Task: estimate the GFN1-xTB (tight binding) result for PbSnGe₂Si₁₆ (Pm).
Answer: calculated energy gap 0.00 eV

Task: estimate the r2SCAN result for NiCaBO₄ (Ccc2).
Answer: magnetic moment per atom 0.00 μB/atom

Q: What does Vashishta (force field) give for zinc-blende InP (F-43m) (+2% uniaxial strain along [111])?
A: The volume per atom is 25.5 Å^3/atom.
In the lab, unstrained InP (F-43m) shows a volume of 25.27 Å³/atom (diffraction).

Q: What does PBEsol give for rock-salt yttrium monoantimonide (at 4 GPa)?
A: The a-axis lattice constant is 6.007 Å, the density ρ is 6.456 g/cm3, the mean distance to the closest neighbouring atom is 3.003 Å, the shortest Y–neighbor distance in the first coordination shell is 3.003 Å, the maximum first-shell bond length around yttrium is 3.003 Å and the volume change is -5.355 %.
Experimentally, YSb (Fm-3m) at ambient pressure has a = 6.165 Å (diffraction). Experimentally, YSb (cubic, Fm-3m) at ambient pressure has a density of 5.97 g/cm³.

Task: estimate the MACE-MPA-0 (machine-learned potential) result for B₂NP (P3m1) (-0.5% uniaxial strain along [1-100]).
Answer: E_strain 0.150 meV per atom and uniaxial normal stress (compression negative) -1.079 GPa

Q: What does LDA give for PbSiCSn (Pmm2) (+2% uniaxial strain along [010])?
A: The DOS within ~0.2 eV of E_F is 0.284 states/eV per atom and the ⟨v_F⟩ is 8.522 10⁵ m/s.

Task: estimate the PET-OMAD-S (machine-learned potential) result for BiBa₄As (Cmcm) (+1.5% biaxial strain in the (100) plane).
Answer: volume per atom 40.6 Å^3/atom

Q: What does PBE+D3 give for HgGaSeTe (P-6m2) (remark: doubtful)?
A: The DOS within ~0.2 eV of E_F is 0.029 states/eV per atom.

Task: estimate the LDA result for CuPt (Cmmm) (remark: doubtful: it includes the strain energy of another functional's geometry).
Answer: E_form -0.03 eV/atom

Q: What does r2SCAN give for FeNaP₂O₇ (P2₁)?
A: The maximum site-projected spin moment is 4.230 Bohr magnetons.

Q: What does PBEsol give for In₅Cl₉ (R3̄c) (at 6 GPa)?
A: The hole eff. mass (directional harmonic avg.) is 1.335 m_0.

Task: estimate the PBEsol result for MoZrN₂ (P6̄m2).
Answer: E_form -1.07 eV/atom

Q: What does PBE+D3(BJ) give for Al₂InP₃ (P3m1) (at 6 GPa)?
A: The volume per atom is 20.5 Å^3/atom.

Q: What does PBE give for Al₂Ga₂GeO₈ (Cm)?
A: The shortest Al–neighbor distance in the first coordination shell is 1.772 Å and the maximum first-shell bond length around aluminum is 2.007 Å.

Q: What does MACE-MPA-0 (machine-learned potential) give for YAg₃Br₆ (Fm3̄m)?
A: The lowest Γ-point phonon frequency excluding acoustic modes (imaginary reported as negative) is -74.23 cm^-1.

Task: estimate the PBE result for cubic gallium monophosphide (remark: doubtful).
Answer: m_e* 0.10 m_0
As measured, it has an electron mass of 0.25 m_e (n-type, cyclotron mass, B along [100], pulsed-field cyclotron resonance).

Task: estimate the HSE06@PBE result for SnSb2O6 (R3).
Answer: calculated direct band gap 3.102 eV

Task: estimate the LDA result for metallic silver (Fm3̄m).
Answer: DOS within ~0.2 eV of E_F 0.276 states/eV per atom and ⟨v_F⟩ 13.87 10⁵ m/s

Task: estimate the PET-MAD-S 1.6+D3(BJ) (machine-learned potential) result for Ti₂SrPbO₆ (Fm3̄m) (+2% uniaxial strain along [001]).
Answer: E_strain 3.705 meV per atom and uniaxial normal stress (compression negative) 4.840 GPa

Task: estimate the r2SCAN result for YAgCs₂I₆ (P4/mmm).
Answer: hole eff. mass (directional harmonic avg.) 0.425 m_0

Task: estimate the PBEsol result for CoPdFe₂ (P3m1).
Answer: magnetic moment per atom 1.79 μB/atom

Q: What does PBEsol give for RuNi (R3̄m)?
A: The E_form is 0.17 eV/atom.

Task: estimate the PBE result for Ge₅Si₇ (P3m1).
Answer: a-axis lattice constant 3.930 Å, unit-cell parameter c 19.48 Å, density ρ 3.568 g/cm3, mean distance to the closest neighbouring atom 2.401 Å, shortest Si–neighbor distance in the first coordination shell 2.380 Å and maximum first-shell bond length around silicon 2.437 Å

Task: estimate the PBE+D3(BJ) result for GaB₅N₄P₂ (Amm2) (remark: doubtful: the gap is so narrow that the bands may be inverted).
Answer: hole eff. mass (directional harmonic avg.) 0.516 m_0

Q: What does PBE give for AlNiWRu (F4̄3m) (on the lattice of RuCoNiAl)?
A: The magnetic moment per atom is 0.00 μB/atom.

Task: estimate the PBE result for Al₂BiLaO₆ (R32) (at 7.5 GPa).
Answer: calculated energy gap 2.65 eV

Q: What does PET-OMat-S (machine-learned potential) give for MoW₂Zr (P2/m)?
A: The volume per atom is 17.2 Å^3/atom.

Q: What does r2SCAN give for V₂CuRb₂O₇ (Cc)?
A: The magnetic moment per atom is 0.00 μB/atom.

Q: What does r2SCAN give for SnPbSSe (Pmm2)?
A: The lowest Γ-point phonon frequency excluding acoustic modes (imaginary reported as negative) is -27.86 cm^-1.

Q: What does PBEsol give for PtRuNb₂ (P4/mmm) (remark: doubtful)?
A: The DOS within ~0.2 eV of E_F is 0.768 states/eV per atom.

Task: estimate the PET-OMat-S (machine-learned potential) result for WO3 (P-421m) (-2% biaxial strain in the (001) plane).
Answer: E_strain 17.30 meV per atom and average in-plane stress (tensile positive) -9.538 GPa

Q: What does PBE give for CuAl (R3̄m)?
A: The density ρ is 5.447 g/cm3, the mean distance to the closest neighbouring atom is 2.610 Å, the a-axis lattice constant is 2.784 Å, the unit-cell parameter c is 12.34 Å and the min. NN distance for Cu is 2.610 Å.
When CuAl (body-centered orthorhombic) is measured, the density is 5.13 g/cm³.